DFT results

DFT-PBEsol run on hafnium orthosilicate in I4_1/amd, (001)-plane biaxial strain: +3% finished: static dielectric constant κ = 12.7; vs observed: unstrained HfSiO4 (I41/amd): static permittivity = 9.71 (powder, LCR meter at 1 MHz)